DFT results

Zn4S3Se [Cm], (010) surface, 3.8 Å film by PBE0@PBE -> electron affinity 2.5 eV
Zn₃S₂Se (11-20) surface [P3m1, no. 156], 3.9-Å-thick slab by PBE+D3(BJ) -> ionisation energy 5.9 eV
InAlAsSb [P3m1, no. 156], In-site Sn, substitution level 1/9 by DFT (PBEsol) -> calculated occupied-unoccupied gap 0.000 eV
β-GaSe, 2D slab, 4-layer slab by HSE06@PBE -> calculated smallest direct gap 1.845 eV; vs experiment: bulk GaSe (P63/mmc): smallest direct gap 1.97 eV (powder, diffuse reflectance)
OsGa3 [P42/mnm], (001) surface, 6.7 Å film by SevenNet-l3i5 (machine-learned potential) -> surface energy σ 1.0 J m⁻²
beta-CdH₂O₂, 2D slab, 4-layer slab by rev-vdW-DF2 -> electron affinity 2.7 eV
Bi2Sb2SeSTe4 [Cm] by r2SCAN meta-GGA -> ρ 6.382 g/cm³, mean NN distance 2.863 Å, lattice constant a 21.41 Å, b-axis length 4.262 Å, c-axis lattice parameter 7.392 Å, interaxial angle β in the conventional cell 98.15 degrees
Cu3TaSe3S [R3m] by rev-vdW-DF2 -> CBM effective mass 1.10 m0
K₂Be₂AsP (11-20) surface [P-6m2, no. 187], 5.7-Å-thick slab by HSE06@PBE -> ionisation energy 4.3 eV
TaWGeSi₃ [Amm2, no. 38] by DFT (PBEsol) -> average volume per atom 14 Å3/atom
PtCoCu₄Ni₂ [P4/mmm, no. 123] by DFT (PBE) -> mean density of states in a window of roughly ±0.4 eV centred on EF 1.138 states/eV per atom, spin polarization near the Fermi level -48.55 %, largest on-site spin moment 1.759 Bohr magnetons, mixing enthalpy with respect to P4/mmm PtCoNi₆ and P4/mmm PtCoCu₆ 39.76 meV atom⁻¹
Cd₃ZnO₄ (010) surface [C2/m, no. 12], 4.9-Å-thick slab by DFT (PBE) -> mean NN distance 2.037 Å, slab thickness between the outermost nuclei 4.162 Å, minimum atomic pair distance r_min 1.846 Å
Li₄Pt₃Pd₃B₂ [P2₁, no. 4] by DFT (PBEsol) -> mean density of states in a window of roughly ±0.4 eV centred on EF 0.320 states/eV per atom
PdCo₂ (10-10) surface [P-3m1, no. 164], 11.4-Å-thick slab by LDA (VWN) (remark: doubtful: it includes the strain energy of another functional's geometry) -> surface energy σ 2.4 J m⁻²
GaAlAs₂ (100) surface [Pmn2₁, no. 31], 10.1-Å-thick slab by DFT (PBE) -> electron affinity 4.3 eV
TaNb2N3 [P-6m2], neutral N interstitial, 24-atom cell, from the pure elements by PET-MAD-S 1.6 (machine-learned potential) -> formation enthalpy 4.6 eV
Ti₂NbWCo₈ [Pmm2, no. 25], neutral Ti vacancy (next to 12 Co, 2 Ti and 2 W), 24-atom host supercell by DFT (PBEsol) (remark: doubtful) -> total spin magnetic moment of the cell 0.007 Bohr magnetons
Ga₄Al₃As₇ [R3m, no. 160], Al-site Sn (site 2 of 3), substitution level 1/9 by r2SCAN meta-GGA -> lattice constant a 4.038 Å, c-axis lattice parameter 68.99 Å, mean dopant-site bond length (CN = 4) 2.662 Å, relative change in volume per atom 1.727 %
AlGa₃ [Pm-3m, no. 221] by DFT (PBE) -> mean density of states in a window of roughly ±0.4 eV centred on EF 0.409 states/eV per atom
GeBiSbTe₄ [R3m, no. 160], 2D slab, 1 ML by DFT-LDA -> cleaving energy 0.4 J m⁻²
GaAl₄As₅ (100) surface [I-4, no. 82], 9.0-Å-thick slab by DFT (PBE) -> ionisation energy 4.9 eV
CoCuAl₂ (110) surface [P4/mmm, no. 123], 10.2-Å-thick slab by vdW-DF-cx (remark: doubtful: it includes the strain energy of another functional's geometry) -> surface energy σ 1.9 J m⁻²
Ga₄SnO₈ [C2/m, no. 12] by SevenNet-l3i5 (machine-learned potential) -> Hill-averaged shear modulus GH 61.32 GPa, modulus of elasticity (Hill average) 160.8 GPa, isotropic Poisson ratio (VRH) 0.311
NiCoSi4 [R-3m], (11-20) surface, 5.7 Å film by DFT (PBE) -> WF 4.9 eV